{"compound": "tetragonal In2GaSb3", "space_group": "I-4m2, #119", "method": "LDA", "E_form [eV per atom]": -0.1}
{"compound": "Pt3CuAl4", "space_group": "R3", "method": "MACE-MPA-0 (machine-learned potential)", "E_form [eV per atom]": -0.9}
{"compound": "tetragonal RbCuTiN2", "space_group": "P-4m2, #115", "method": "PBE", "remark": "doubtful: it includes the strain energy of another functional's geometry", "E_form [eV per atom]": -0.5}
{"compound": "A15 V3Pt", "space_group": "Pm-3n, #223", "method": "r²SCAN", "remark": "doubtful: it includes the strain energy of another functional's geometry", "E_form [eV per atom]": -0.5}
{"compound": "monoclinic YbYH2O4", "space_group": "Pm, #6", "method": "MACE-MPA-0 (machine-learned potential)", "E_form [eV per atom]": -2.4}
{"compound": "cubic Y2RuAlO6", "space_group": "Fm-3m, #225", "method": "PBE", "E_form [eV per atom]": -2.4}
{"compound": "Ti3VO8", "space_group": "P-4m2", "method": "rSCAN", "remark": "doubtful: it includes the strain energy of another functional's geometry", "E_form [eV per atom]": -3.2}
{"compound": "SnCuS2", "space_group": "P4mm", "method": "rev-vdW-DF2", "E_form [eV per atom]": -0.3}
{"compound": "tetragonal Sr2PbTiO6", "space_group": "I4/m, #87", "method": "r²SCAN", "E_form [eV per atom]": -2.7}
{"compound": "orthorhombic Si2N2O", "space_group": "Cmc21, #36", "method": "PW91", "E_form [eV per atom]": -1.7, "experiment": "formation enthalpy -888 kJ/mol, or -1.84 eV/atom (powder, 298.15 K, Knudsen-cell mass spectrometry)"}
{"compound": "monoclinic InGaAl2P4", "space_group": "Pm, #6", "method": "PBE", "E_form [eV per atom]": -0.5}
{"compound": "tetragonal Mn6CuAl", "space_group": "P4/mmm, #123", "method": "MACE-MPA-0 (machine-learned potential)", "E_form [eV per atom]": 0.0}
{"compound": "monoclinic AgH4BiO4", "space_group": "P2/m, #10", "method": "vdW-DF2", "remark": "doubtful: it includes the strain energy of another functional's geometry", "E_form [eV per atom]": -0.9}
{"compound": "monoclinic HfNb5C5", "space_group": "Cm, #8", "method": "PBEsol", "E_form [eV per atom]": -0.8}
{"compound": "hexagonal W3MoTe8", "space_group": "P-6m2, #187", "method": "LDA", "remark": "doubtful: it includes the strain energy of another functional's geometry", "E_form [eV per atom]": -0.1}
{"compound": "tetragonal BaCaTi2O6", "space_group": "P4/mmm, #123", "method": "PBE", "remark": "doubtful: it includes the strain energy of another functional's geometry", "E_form [eV per atom]": -3.3}